Computed values

Ba₃TaAs₃Te in P6₃22, spin polarization neglected
functional: r2SCAN
volume: 33.5 Å³ per atom

Li2SrCrN3 in Pbca
functional: r2SCAN
energy of formation: -0.93 eV per atom

AgRhSe₂ in P3̄m1
functional: r²SCAN+rVV10
net moment: 0.00 μB per atom

TcRh₄Ga₅ in C2/m
functional: r2SCAN
density: 10.50 g/cm³
energy above competing phases: 5 meV/atom
cohesive energy: 4.85 eV/atom
states at Fermi level: 0.23 per eV per atom

Ta₇Fe₄Si₂C₇ in I4/mmm
functional: r2SCAN
net moment: 0.00 μB per atom

SiPH₆Br in Cm
functional: HSE06
calculated band gap: 5.86 eV

KZnSb in P4/nmm
functional: PBE
volume: 29.8 Å³ per atom
experiment: KZnSb (P63/mmc): volume 31.24 Å³/atom (diffraction)

K₂BaMo₂O₈ in R3̄m
functional: r2SCAN
volume: 17.1 Å³ per atom

SrRh₂As₂ in P3₂21
functional: r2SCAN
net moment: 0.00 μB per atom

BaCu₂O₂Br in I4/m
functional: r²SCAN+rVV10
energy of formation: -1.48 eV per atom

EuIrSb in I4₁md
functional: r2SCAN
bulk modulus: 86 GPa

VO in P3m1
functional: r²SCAN+U
density: 5.46 g/cm³
energy above competing phases: 67 meV/atom
experiment: VO (Fm-3m): density 5.55 g/cm³ (298 K)

NaPN2 in Pna21
functional: r2SCAN
density: 3.15 g/cm³
energy above competing phases: 19 meV/atom
cohesive energy: 4.30 eV/atom

AgRuF₈ in P4/nmm
functional: PBE
volume: 22.0 Å³ per atom

Ba₃Rh₂CuAs₃ in P6̄2m
functional: r2SCAN
energy of formation: -0.87 eV per atom

Rb₄NiO₃ in R3
functional: r2SCAN
energy of formation: -1.14 eV per atom

PrMn2As3O12 in P3
functional: r2SCAN
remark: 4f moments left out; the magnetic order is undecided
net moment: 0.11 μB per atom

BaCdZnP2 in P3m1
functional: r²SCAN+rVV10
energy of formation: -0.74 eV per atom

TaBN in Cmcm
functional: r2SCAN
density: 12.44 g/cm³
energy above competing phases: 614 meV/atom
cohesive energy: 6.91 eV/atom
states at Fermi level: 0.22 per eV per atom

La₅Pt₂Bi in I4/mcm
functional: PBE
energy of formation: -0.87 eV per atom

ordered In₀.₅Al₀.₅P in Pmc2₁
functional: HSE06
calculated least direct gap: 2.41 eV
experiment: In0.5Al0.5P (alloy, F-43m): smallest direct gap 2.61 eV (film, 6e+17 carriers per cm³, p-type cladding layer in laser structure, photoreflectance)

SCl₄ in P2/c
functional: r²SCAN+D4
energy of formation: -0.23 eV per atom

Ni2TeO6 in P312
functional: PBE
volume: 10.5 Å³ per atom

HfSe₂ in P3̄m1
functional: PBE
calculated least direct gap: 1.48 eV
experiment: smallest direct gap 2.02 eV (1T, reflectivity)